r2SCAN gives InPd$_{2}$Ba (P6$_{3}$/mmc) a V/N of 26 A^3/atom. r2SCAN predicts that Ga$_{5}$AgLa$_{6}$ (Immm) has a V/N of 27 A^3/atom. r²SCAN+U gives PuK$_{2}$Cl$_{4}$F$_{2}$ (P$\bar{1}$) a V/N of 26 A^3/atom. r2SCAN gives TiHfSbP (P6$_{3}$mc) a V/N of 19 A^3/atom. r²SCAN+rVV10 predicts that CeFrTe$_{2}$ (R$\bar{3}$m) has a V/N of 43 A^3/atom. r²SCAN+rVV10 gives InYCsTe$_{3}$ (P2$_{1}$/m) a V/N of 38 A^3/atom. r2SCAN predicts that InRh$_{4}$Y$_{5}$ (P4/mmm) has a V/N of 21 A^3/atom. r2SCAN predicts that AlPt$_{3}$Fe (C2/c) has a V/N of 14 A^3/atom. r2SCAN predicts that TiMn2Al5 (I4/mmm) has a V/N of 15 A^3/atom. r²SCAN+rVV10 predicts that AgPt4Te8 (F-43m) has a V/N of 28 A^3/atom. r2SCAN gives AuBa (Pnma) a V/N of 33 A^3/atom. When it is measured, the volume is 32.83 Å³/atom (diffraction). r2SCAN gives PuPdP (P63/mmc) a V/N of 20 A^3/atom. r2SCAN gives SnGeMoO$_{6}$ (P4$_{2}$nm) a V/N of 11 A^3/atom. r2SCAN predicts that Mn$_{2}$Ti$_{2}$C$_{3}$ (C2/m) has a V/N of 11 A^3/atom. r2SCAN predicts that MnMoVTi (P4mm) has a V/N of 15 A^3/atom. r2SCAN gives AlInY (P$\bar{6}$m2) a V/N of 23 A^3/atom.